Simulation summary

- MnFePtNi (space group Pmmm): SevenNet-l3i5 (machine-learned potential) shear modulus (Hill average) 55.11 GPa, Young's modulus (Hill average) 148.0 GPa, Poisson's ratio (Hill average) 0.343, longitudinal speed of sound in a polycrystal 4.390 km/s, transverse speed of sound in a polycrystal 2.149 km/s, elastic Debye temperature 308.1 K
- ordered In0.5Ga0.5As (space group P-4m2), using the InGaSb2 cell parameters: DFT (PBEsol) shear modulus (Hill average) 23.52 GPa, Young's modulus (Hill average) 48.55 GPa, elastic constant C11 49.90 GPa, elastic constant C12 -2.85 GPa, elastic constant C13 4.21 GPa, elastic constant C33 44.68 GPa
- BaRbFe4As4 (space group Cmmm): SevenNet-l3i5 (machine-learned potential) shear modulus (Hill average) 28.31 GPa, Young's modulus (Hill average) 73.47 GPa
- Li3Cd (space group Fm-3m), using the Li3Au cell parameters: PET-OMAD-S (machine-learned potential) shear modulus (Hill average) 11.64 GPa, Young's modulus (Hill average) 32.07 GPa, elastic constant C11 48.95 GPa, elastic constant C12 41.43 GPa, elastic constant C44 23.63 GPa, Poisson's ratio (Hill average) 0.378
- cubic CsPbCl3 (space group Pm-3m), at 2 GPa: PET-MAD-S 1.6+D3(BJ) (machine-learned potential) shear modulus (Hill average) 11.42 GPa, Young's modulus (Hill average) 30.80 GPa, elastic constant C11 75.71 GPa, elastic constant C12 13.09 GPa, elastic constant C44 4.89 GPa, Poisson's ratio (Hill average) 0.349 [measured: CsPbCl3 (Pm-3m) at ambient pressure: C44 = 5.04 GPa (by ultrasound); CsPbCl3 (cubic perovskite, Pm-3m) at ambient pressure: shear modulus = 5.67 GPa (323 K, Hill average of single-crystal constants, pulse ultrasonic elastic constants), Poisson's ratio = 0.373 (single crystal, 323 K, isotropic Hill average from single-crystal elastic constants, ultrasonic pulse)]
- chalcopyrite AgGaSe2: DFT (r2SCAN) shear modulus (Hill average) 17.22 GPa, Young's modulus (Hill average) 46.98 GPa, elastic constant C11 76.64 GPa, elastic constant C12 50.24 GPa, elastic constant C13 50.01 GPa [measured: C11 = 80.1 GPa (inelastic neutron scattering), C12 = 51.6 GPa (inelastic neutron scattering), C13 = 52.6 GPa (inelastic neutron scattering)]
- HgCd7S6Te2 (space group P3m1): SevenNet-0 (machine-learned potential) shear modulus (Hill average) 12.48 GPa, Young's modulus (Hill average) 34.23 GPa, elastic constant C11 60.85 GPa, elastic constant C12 37.17 GPa, elastic constant C13 32.61 GPa, elastic constant C33 72.38 GPa
- ordered In0.5Ga0.5BN2 (space group P3m1): PET-OMAD-S (machine-learned potential) (remark: doubtful: the cell is unstable against strain in DFT) shear modulus (Hill average) 71.92 GPa, Young's modulus (Hill average) 193.3 GPa, elastic constant C11 266.0 GPa, elastic constant C12 177.8 GPa, elastic constant C13 107.7 GPa, elastic constant C33 597.7 GPa
- ordered Ba0.5Sr0.5Ti0.5Zr0.5O3 (space group Pmmm): DFT (PBEsol) shear modulus (Hill average) 95.74 GPa, Young's modulus (Hill average) 242.3 GPa
- ordered Hf1.5Zr1.5N2 (space group Cm): PET-OMat-S (machine-learned potential) shear modulus (Hill average) 102.2 GPa, Young's modulus (Hill average) 259.0 GPa, Poisson's ratio (Hill average) 0.268, longitudinal speed of sound in a polycrystal 5.657 km/s, transverse speed of sound in a polycrystal 3.186 km/s, elastic Debye temperature 435.1 K
- Zr3Si3N8 (space group P-6): DFT (PBE) shear modulus (Hill average) 37.31 GPa, Young's modulus (Hill average) 102.9 GPa, elastic constant C11 194.3 GPa, elastic constant C12 134.9 GPa, elastic constant C13 81.51 GPa
- ordered Mg0.25Cd0.5Zn0.25O (space group Pm): SevenNet-0 (machine-learned potential) shear modulus (Hill average) 28.32 GPa, Young's modulus (Hill average) 77.81 GPa
- InOH (space group Fddd): MACE-MPA-0 (machine-learned potential) shear modulus (Hill average) 48.05 GPa, Young's modulus (Hill average) 124.7 GPa
- Ba3ZrNb2O9 (space group P4/mmm): MACE-MPA-0 (machine-learned potential) shear modulus (Hill average) 75.64 GPa, Young's modulus (Hill average) 195.0 GPa, elastic constant C11 287.8 GPa, elastic constant C12 88.47 GPa, elastic constant C13 87.97 GPa, elastic constant C33 282.4 GPa
- LiOs2AgO6 (space group R32): PET-OMat-S (machine-learned potential) shear modulus (Hill average) 70.98 GPa, Young's modulus (Hill average) 187.8 GPa, elastic constant C11 289.2 GPa, elastic constant C12 126.2 GPa, elastic constant C13 137.6 GPa, elastic constant C33 220.0 GPa
- LiGaS2 (space group P3m1): MACE-MPA-0 (machine-learned potential) shear modulus (Hill average) 21.63 GPa, Young's modulus (Hill average) 55.85 GPa, elastic constant C11 76.81 GPa, elastic constant C12 35.42 GPa, elastic constant C13 23.85 GPa, elastic constant C33 81.93 GPa
- BiSbSTe2 (space group R3m): optB88-vdW shear modulus (Hill average) 18.15 GPa, Young's modulus (Hill average) 45.33 GPa, elastic constant C11 74.79 GPa, elastic constant C12 19.45 GPa, elastic constant C13 18.39 GPa
- FeCoPd (space group P3m1): MACE-MPA-0 (machine-learned potential) shear modulus (Hill average) 62.85 GPa, Young's modulus (Hill average) 166.1 GPa, elastic constant C11 251.8 GPa, elastic constant C12 105.9 GPa, elastic constant C13 94.42 GPa, elastic constant C33 305.1 GPa
- ordered Cd0.5Hg0.5Te (space group Cm): DFT (PBEsol) shear modulus (Hill average) 13.85 GPa, Young's modulus (Hill average) 37.40 GPa, Poisson's ratio (Hill average) 0.350, longitudinal speed of sound in a polycrystal 2.957 km/s, transverse speed of sound in a polycrystal 1.420 km/s, elastic Debye temperature 146.2 K
- YSc2N3 (space group Immm): PET-OMAD-S (machine-learned potential) shear modulus (Hill average) 140.9 GPa, Young's modulus (Hill average) 338.3 GPa, Poisson's ratio (Hill average) 0.200, longitudinal speed of sound in a polycrystal 8.666 km/s, transverse speed of sound in a polycrystal 5.307 km/s, elastic Debye temperature 757.5 K
- InGaAlN3 (space group Cm): PET-OMat-S (machine-learned potential) shear modulus (Hill average) 87.72 GPa, Young's modulus (Hill average) 221.4 GPa
- InAlO3 (space group R-3c): SevenNet-l3i5 (machine-learned potential) shear modulus (Hill average) 60.86 GPa, Young's modulus (Hill average) 163.2 GPa, elastic constant C11 289.9 GPa, elastic constant C12 224.2 GPa, elastic constant C13 69.58 GPa, elastic constant C33 270.7 GPa
- SnCd4SeTe4 (space group R3m): PET-OMAD-S (machine-learned potential) shear modulus (Hill average) 22.32 GPa, Young's modulus (Hill average) 58.69 GPa, Poisson's ratio (Hill average) 0.315, longitudinal speed of sound in a polycrystal 3.385 km/s, transverse speed of sound in a polycrystal 1.760 km/s, elastic Debye temperature 196.2 K
- ScYAlN3 (space group P3m1): PET-OMAD-S (machine-learned potential) shear modulus (Hill average) 40.06 GPa, Young's modulus (Hill average) 109.5 GPa, elastic constant C11 207.4 GPa, elastic constant C12 98.83 GPa, elastic constant C13 90.27 GPa, elastic constant C33 271.2 GPa
- Ba2NbSnO6 (space group P4/mmm): SevenNet-l3i5 (machine-learned potential) shear modulus (Hill average) 78.66 GPa, Young's modulus (Hill average) 197.2 GPa, elastic constant C11 260.6 GPa, elastic constant C12 62.99 GPa, elastic constant C13 77.75 GPa, elastic constant C33 242.5 GPa
- NiCdInZn (space group P4mm): MACE-MPA-0 (machine-learned potential) shear modulus (Hill average) 12.70 GPa, Young's modulus (Hill average) 36.07 GPa, elastic constant C11 77.07 GPa, elastic constant C12 74.68 GPa, elastic constant C13 70.79 GPa, elastic constant C33 98.79 GPa
- FeCo3Ni2 (space group P3m1): PET-OMat-S (machine-learned potential) shear modulus (Hill average) 82.93 GPa, Young's modulus (Hill average) 208.9 GPa, elastic constant C11 279.3 GPa, elastic constant C12 114.8 GPa, elastic constant C13 59.56 GPa, elastic constant C33 281.7 GPa
- KAgGeF6 (space group F-43m): DFT (PBE) shear modulus (Hill average) 9.59 GPa, Young's modulus (Hill average) 26.51 GPa, elastic constant C11 58.94 GPa, elastic constant C12 26.87 GPa, elastic constant C44 6.71 GPa
- CdAs2O6 (space group P-31m), using the MnAs2O6 cell parameters: DFT (PBE) shear modulus (Hill average) 73.99 GPa, Young's modulus (Hill average) 194.8 GPa, elastic constant C11 363.1 GPa, elastic constant C12 167.7 GPa, elastic constant C13 104.8 GPa
- InGa2SbAs2 (space group P3m1): PET-OMat-S (machine-learned potential) shear modulus (Hill average) 27.91 GPa, Young's modulus (Hill average) 70.42 GPa, elastic constant C11 90.41 GPa, elastic constant C12 30.74 GPa, elastic constant C13 25.08 GPa, elastic constant C33 99.91 GPa
- TiMoRu3Ir3 (space group P4mm): MACE-MPA-0 (machine-learned potential) shear modulus (Hill average) 159.7 GPa, Young's modulus (Hill average) 406.9 GPa, elastic constant C11 476.2 GPa, elastic constant C12 211.9 GPa, elastic constant C13 215.6 GPa, elastic constant C33 457.1 GPa
- Nb4C3N (space group Pm-3m): DFT-LDA shear modulus (Hill average) 211.6 GPa, Young's modulus (Hill average) 524.2 GPa, elastic constant C11 744.4 GPa, elastic constant C12 128.8 GPa, elastic constant C44 164.1 GPa